Calculated properties

* orthorhombic Ca2FeRu3Si2P2 (space group Ima2, No. 46): WC (remark: doubtful: it includes the strain energy of another functional's geometry) enthalpy of formation -0.84 eV atom⁻¹
* tetragonal zirconium tin sulfide (ZrSnS4) (space group P-4m2, No. 115), -1% strain applied along the [001] axis: vdW-DF2 volume per atom 25.7 Å³/atom
* rhombohedral VWS3Se (space group R3m, No. 160): vdW-DF2 N(E) within ~0.2 eV of EF 0.218 states/eV per atom, spin polarization P close to the Fermi level -67.99 %, highest spin moment of any atom 0.894 μB
* rhombohedral indium gallium zinc oxide (InGaZnO4) (space group R3m, No. 160): DFT-PBEsol electron effective mass m* 0.19 m0 [measured: InGaZnO4 (amorphous): electron mass = 0.34 m_e]
* cubic intermetallic Nb3W5 (space group Im-3m, No. 229), under biaxial strain of -3.6% in the (001) plane: r2SCAN+SOC N(E) within ~0.2 eV of EF 0.429 states/eV per atom
* Cd5S3Te2 (space group Imm2), +0.75% biaxial strain in the (010) plane: DFT-PBEsol calculated minimum vertical band gap 0.223 eV
* rhombohedral LuGaB2O6 (space group R-3, No. 148): DFT (LDA) calculated electronic band gap 4.78 eV
* tetragonal tungsten manganese germanide (WMn2Ge) (space group P4/mmm, No. 123): PBEsol+DMFT largest paramagnetic-state d-shell local moment at long times 0.244 μB, maximum instantaneous local moment of a d shell 1.918 μB, quasiparticle mass renormalization 1.329
* trigonal Hg5ZnS3Se3 (space group P3m1, No. 156): PBEsol+D3 volume per atom 24.9 Å³/atom
* orthorhombic intermetallic Ca2Ir2Al (space group Immm, No. 71), -0.75% strain applied along the [001] axis: MACE-MPA-0 (machine-learned potential) energy relative to the unstrained structure 0.406 meV/atom, uniaxial stress (+ tensile, − compressive) -0.844 GPa
* trigonal Pb4Sn2Se5Te (space group P3m1, No. 156), sheared by +2.4% between the [1-100] and [11-20] axes: DFT-PBEsol energy relative to the unstrained structure 1.625 meV/atom, shear component of the stress tensor 0.760 GPa
* orthorhombic intermetallic Sr2Pd2Al (space group Fdd2, No. 43), under biaxial strain of -1% in the (001) plane: DFT-r2SCAN unit-cell parameter a 10.31 Å, unit-cell edge length b 15.54 Å, c-axis length 6.106 Å, calculated density 5.635 g/cc, ⟨dNN⟩ 2.781 Å, smallest first-neighbour distance of palladium 2.528 Å [measured: Sr2Pd2Al (Fdd2): a = 10.415, b = 15.582, c = 6.044 Å (293 K, diffraction, on the paper's own axes)]
* thiourea (CH4N2S) (space group Pnma): OFR2 orientationally averaged effective hole mass (harmonic average) 1.435 m0
* cubic zirconium sulfide (ZrS2) (space group Fd-3m, No. 227): DFT (LDA) volume per atom 21.8 Å³/atom
* hexagonal lanthanum platinum arsenide (La2PtAs2) (space group P6_3/mmc, No. 194), under biaxial strain of -3% in the (0001) plane: DFT-HSE06 calculated electronic band gap 0.00 eV
* tetragonal intermetallic CoIr2Pd2 (space group I4/mmm, No. 139): MACE-MPA-0 (machine-learned potential) enthalpy of formation 0.06 eV atom⁻¹
* tetragonal Si3CGe2 (space group P-4m2, No. 115): MACE-MPA-0 (machine-learned potential) (remark: doubtful: it relaxed to a cell whose proportions differ from the given one's by over 8%) enthalpy of formation 0.24 eV atom⁻¹
* Cd2Sn2STe3 (space group Pmmm): DFT-PBEsol enthalpy of formation -0.31 eV atom⁻¹
* orthorhombic intermetallic RhSn2 (space group Cmce, No. 64), under biaxial strain of +1% in the (010) plane: HSE12 calculated electronic band gap 0.00 eV [measured: unstrained RhSn2 (C16, I4/mcm): band gap = 0 eV (a metal, no gap)]
* MnAl6Sn2 (space group P-62m): DFT (LDA) total magnetic moment per atom 0.04 μ_B/atom
* tetragonal Ca2CrO3Cl (space group P4/nmm, No. 129): rVV10 calculated density 3.545 g/cc, ⟨dNN⟩ 2.173 Å, unit-cell parameter a 3.868 Å, c-axis length 13.50 Å, average distance from the Cl site to its 9 nearest neighbors 3.059 Å
* tetragonal KMg4PAs2 (space group P4/mmm, No. 123): MACE-MPA-0 (machine-learned potential) frequency of the lowest Γ-point optical mode (negative values denote imaginary frequencies) 30.43 cm-1
* rhombohedral InSbO2 (space group R-3m, No. 166): r2SCAN+D3(BJ) calculated electronic band gap 0.00 eV
* triclinic AgGaCl3Br (space group P1, No. 1): DFT-PBEsol (remark: doubtful) ⟨dNN⟩ 2.277 Å
* rhombohedral intermetallic LuNi4Ga2Al (space group R-3m, No. 166), under biaxial strain of +0.5% in the (10-10) plane: DFT-r2SCAN N(E) within ~0.2 eV of EF 0.444 states/eV per atom, energy relative to the unstrained structure 0.392 meV/atom, mean biaxial stress (tension positive) 0.942 GPa
* Cr2Mn (space group C2/m), +3% biaxial strain in the (010) plane: MEAM (force field) energy relative to the unstrained structure 14.66 meV/atom, mean biaxial stress (tension positive) 5.283 GPa
* orthorhombic intermetallic VFeCoAg (space group Pmmm, No. 47): DFT-PBEsol (remark: doubtful) enthalpy of formation 0.23 eV atom⁻¹
* GeBi3O7 (space group C2221): MACE-MPA-0 (machine-learned potential) Voigt–Reuss–Hill shear modulus 37.86 GPa, E_VRH 102.5 GPa, Poisson's ratio νH in the Hill approximation 0.354, vL (polycrystal) 4.421 km s⁻¹, polycrystalline transverse sound velocity 2.101 km s⁻¹, elastic Debye temperature θD 290.0 K
* monoclinic barium silver bismuth sulfide (BaAgBiS3) (space group P2_1/m, No. 11): DFT-r2SCAN electron effective mass m* 0.40 m0
* orthorhombic rubidium rhenium oxide (Rb3ReO4) (space group Imm2, No. 44), +1.2% strain applied along the [001] axis: AM05 volume per atom 23.0 Å³/atom
* orthorhombic B4NP2As (space group Pmm2, No. 25), external pressure of 2 GPa: HSE06+D3(BJ) calculated electronic band gap 0.00 eV
* monoclinic C6H4Br2O2Se (space group Pc, No. 7), external pressure of 1.5 GPa: DFT (LDA) (remark: doubtful) electron effective mass m* 1.03 m0